G0W0@r2SCAN gives orthorhombic Ti3SiN in Cmcm (start: r²SCAN) a lifetime of electrons at 2 eV by G0W0 of 5.5 fs, an inelastic mean free path of electrons at 2 eV by G0W0 of 1.2 nm, a lifetime of holes at 2 eV by G0W0 of 5.5 fs, an inelastic mean free path of holes at 2 eV by G0W0 of 1.4 nm and an inelastic mean free path of electrons at 5 eV by G0W0 of 0.3 nm. r²SCAN predicts that monoclinic GaCuTeS in Cc has a net moment of 0.00 μB per atom. r2SCAN+U gives orthorhombic VTi2O4 in Fdd2 (remark: without scattering by spins) a lattice thermal conductivity along a at 300 K by the Boltzmann equation in r2SCAN+U of 9.64 W/(m K), a lattice thermal conductivity along b at 300 K by the Boltzmann equation in r2SCAN+U of 8.40 W/(m K), a lattice thermal conductivity along c at 300 K by the Boltzmann equation in r2SCAN+U of 12.83 W/(m K), a lattice thermal conductivity in its best direction at 300 K by the Boltzmann equation in r2SCAN+U of 12.83 W/(m K) and a mean lattice thermal conductivity with one isotope of each element at 300 K by the Boltzmann equation in r2SCAN+U of 10.35 W/(m K). strained cells' levels (r2SCAN, without spin-orbit coupling) gives monoclinic Zn2MgSe3 in Cc an electrons' deformation potential of 5.3 eV. HSE predicts that monoclinic MoGd2O6 has a calculated least direct gap of 3.46 eV and a calculated band gap with spin-orbit coupling of 3.45 eV. Experimentally, it has a band gap of 3.28 eV (powder, absorption edge from reflection spectrum). r²SCAN predicts that the (001) orthorhombic AlGaZnO4 surface in Imma has an ionization potential of 6.58 eV. r²SCAN predicts that tetragonal PtNdGe in I41md has a density of 10.29 g/cm³, an energy above competing phases of 10 meV/atom and a states at Fermi level of 0.62 per eV per atom. r²SCAN predicts that Sc2Si in Pnma has a ratio of the second-greatest to the greatest of the three principal plasma energies of 0.93, a share of sunlight that a flat surface absorbs of 48 %, a transmittance of daylight through a film 10 nm thick of 24 %, a plasmonic quality −ε1/ε2 at 633 nm of 0.00, a reflectance at 633 nm of 50 % and a contrast of the reflectance between polarisations at 633 nm of 6 points.